Simulation summary

At the DFT-PBEsol level, the (100) surface of C49 TiSi2 (Cmcm) (5.3 Å film) shows a mean distance to the nearest neighbour of 2.502 Å, a distance between the film's outermost nuclei of 3.966 Å and a shortest distance between two atoms of 2.445 Å.
At the DFT-PBE level, PbSb<sub>2</sub>O<sub>6</sub> (#162) shows a mean distance to the nearest neighbour of 2.089 Å, a lattice constant a of 5.382 Å, a lattice constant c of 5.471 Å and a mean distance from Sb to its 6 nearest neighbours of 2.025 Å. In the lab, PbSb2O6 (P-31m) shows a = 5.295, c = 5.372 Å (diffraction).
According to PBE+D3(BJ), a sheet of WMoTe4 (Pmn21) (1 layer) has a mean distance to the nearest neighbour of 2.740 Å, a height between the outermost atoms of 4.169 Å, a lattice constant a of 3.437 Å and a lattice constant b of 6.283 Å.
According to DFT-PBEsol, W<sub>2</sub>Ti(0001) (#164) (film thickness 13.7 Å) has a mean distance to the nearest neighbour of 2.628 Å, a distance between the film's outermost nuclei of 12.19 Å and a shortest distance between two atoms of 2.454 Å.
At the DFT-PBE level, HfS<sub>2</sub>(110) (#122) (film thickness 5.8 Å) (remark: doubtful: the cells may differ in a second way, such as a distortion that only some of them made, so their differences needn't come from the stated change) shows a mean distance to the nearest neighbour of 2.422 Å, a distance between the film's outermost nuclei of 3.386 Å and a shortest distance between two atoms of 2.409 Å.
At the DFT-PBEsol level, Si<sub>2</sub>CN<sub>4</sub>(100) (#41) (film thickness 5.5 Å) shows a mean distance to the nearest neighbour of 1.465 Å, a distance between the film's outermost nuclei of 4.203 Å and a shortest distance between two atoms of 1.200 Å.
At the DFT-PBEsol level, the (101) surface of EuFe2As2 (I4/mmm) (7.4 Å film) shows a mean distance to the nearest neighbour of 2.411 Å, a distance between the film's outermost nuclei of 6.526 Å and a shortest distance between two atoms of 2.260 Å.
At the DFT-PBEsol level, a slab model of the (110) surface of InN (~11 Å thick, outermost In replaced by B) shows a mean distance to the nearest neighbour of 1.849 Å, a height between the outermost atoms of 7.625 Å and a distance from a replaced site to the nearest atom of the rest of the film of 1.418 Å.
At the DFT-PBEsol level, SnIn(100) (#12) (film thickness 10.8 Å) shows a mean distance to the nearest neighbour of 3.226 Å, a distance between the film's outermost nuclei of 8.207 Å and a shortest distance between two atoms of 3.214 Å.
At the DFT-PBEsol level, Ag<sub>2</sub>ClBr(11-20) (#166) (film thickness 3.9 Å) shows a mean distance to the nearest neighbour of 2.513 Å, a distance between the film's outermost nuclei of 3.263 Å and a shortest distance between two atoms of 2.471 Å.
At the DFT-PBE level, beta-Sn<sub>3</sub>N<sub>4</sub>(0001) (#176) (film thickness 8.7 Å) shows a mean distance to the nearest neighbour of 2.031 Å, a distance between the film's outermost nuclei of 7.706 Å and a shortest distance between two atoms of 1.973 Å.
At the DFT-PBEsol level, rock salt InP(001) (#225) (film thickness 10.9 Å) shows a mean distance to the nearest neighbour of 2.682 Å, a distance between the film's outermost nuclei of 8.290 Å and a shortest distance between two atoms of 2.677 Å.